| Compound | Symmetry | Method | Volume [Å³/atom] | lab value |
|---|---|---|---|---|
| tetragonal AcNbO₄ | I4₁/a, No. 88 | r2SCAN | 15.3 | - |
| MgCd4Te5 | I-4m2 | r2SCAN+rVV10 | 34.4 | - |
| βII-Li₃VO₄ | - | r2SCAN+U | 10.5 | volume = 10.65 Å³/atom (diffraction) |
| tetragonal MgSb₂O₆ | P4₂/mnm, No. 136 | r2SCAN+rVV10 | 11.1 | volume = 10.97 Å³/atom (diffraction) |
| NiAs-type BaO | P63/mmc | r2SCAN+rVV10 | 20.2 | - |
| tetragonal Ru₅ZnAl₇ | I4mm, No. 107 | PBEsol | 13.5 | - |
| trigonal InSiSe₃ | P-31m, No. 162 | HSE06+D3 | 23.6 | - |
| monoclinic Bi₂(SeO₃)₂(SeO₄) | C2/c, No. 15 | r2SCAN | 15.0 | volume = 14.59 Å³/atom (173 K, diffraction) |
| wurtzite BeTe | - | HSE06 | 22.3 | - |
| YbBe2N2 | I4/mcm | r2SCAN | 10.4 | - |
| hexagonal Sr₃IrAsH₅ | P-6, No. 174 | r2SCAN | 16.5 | - |
| tetragonal Li₃Cu₄Te₄ | P4mm, No. 99 | r2SCAN | 20.3 | - |